uranyl oxide(100) surface (P212121), 7.8 Å slab by r2SCAN+rVV10 => calculated minimum vertical band gap 1.851 eV; vs measured: bulk UO3 (P21): band gap 2.17 eV (experimental value quoted from Idriss)
BaPdSbO6 (P312), (11-20) surface, 10.5 Å film by mBEEF (remark: doubtful: the gap is so narrow that the bands may be crossed or inverted) => calculated minimum vertical band gap 0.094 eV
Al2SiSe (I-42d) by hybrid DFT (HSE06) => calculated minimum vertical band gap 1.968 eV, directional harmonic mean hole mass ⟨1/mh*⟩⁻¹ 0.544 m₀
LaVO4 (I41/a), (001) surface, 5.9 Å film by DFT (r2SCAN) => calculated minimum vertical band gap 3.707 eV
CaBiS2Cl(100) surface (C2/m), 6.6 Å slab by hybrid DFT (HSE06) => calculated minimum vertical band gap 2.223 eV
IrSbP (P21/c), (010) surface, 12.3 Å film by DFT (r2SCAN) => calculated minimum vertical band gap 0.487 eV
Ag2CdP2S6 (C2/c), atomically thin sheet, 1-layer-thick film by DFT (LDA) => calculated minimum vertical band gap 1.875 eV; vs measured: bulk Ag2CdP2S6 (C2/c): band gap 2.49 eV (298 K, diffuse reflectance)
Hg3Zn2Te5(100) surface (C2), 15.0 Å slab by HISS => calculated minimum vertical band gap 1.876 eV
CaZrO3, (010) film, about 10 Å thick (on the ordered crystal's own axes), with Mg for the outermost Ca by HISS => calculated minimum vertical band gap 4.837 eV
GaB4As5(100) surface (Imm2), 6.9 Å slab by hybrid DFT (HSE06) => calculated minimum vertical band gap 1.170 eV
calcium fluorotitanate(110) surface (Fm-3m), 11.6 Å slab by HSE12s => calculated minimum vertical band gap 6.487 eV
SrCaO2(110) surface (P4/mmm), 12.4 Å slab by hybrid DFT (HSE06) => calculated minimum vertical band gap 3.653 eV
ZnGePAs(010) surface (Cc), 15.7 Å slab by hybrid DFT (HSE06) => calculated minimum vertical band gap 1.727 eV
Na2TlAs (P21/m), (010) surface, 9.1 Å film by hybrid DFT (HSE06) => calculated minimum vertical band gap 0.815 eV
SrHN (Pnma) by HSEsol => calculated minimum vertical band gap 3.087 eV
AgBS2 (P21), (001) surface, 14.2 Å film by HISS => calculated minimum vertical band gap 2.536 eV
MgCdS2 (Cm), (010) surface, 10.2 Å film by hybrid DFT (HSE06) => calculated minimum vertical band gap 3.436 eV
Pb3SeTe2(100) surface (Pmmn), 8.9 Å slab by hybrid DFT (HSE06) => calculated minimum vertical band gap 1.450 eV
FrKCl2(11-20) surface (R-3m), 11.7 Å slab by DFT (PBEsol) => calculated minimum vertical band gap 4.014 eV
InGaN2, slab cut parallel to the (100) plane, ~8 Å thick ({11-20} of the parent hexagonal lattice) by HISS => calculated minimum vertical band gap 2.339 eV
IrPTe(010) surface (Pca21), 12.1 Å slab by DFT (LDA) => calculated minimum vertical band gap 0.762 eV
2H delafossite silver aluminum oxide(10-10) surface, 12.5 Å slab by DFT (PBEsol) => calculated minimum vertical band gap 1.922 eV
Ga2Al2NP3(010) surface (Cm), 7.3 Å slab by DFT (LDA) => calculated minimum vertical band gap 1.629 eV
HfSn4SSe9 (Cm) by EV93 => calculated minimum vertical band gap 1.024 eV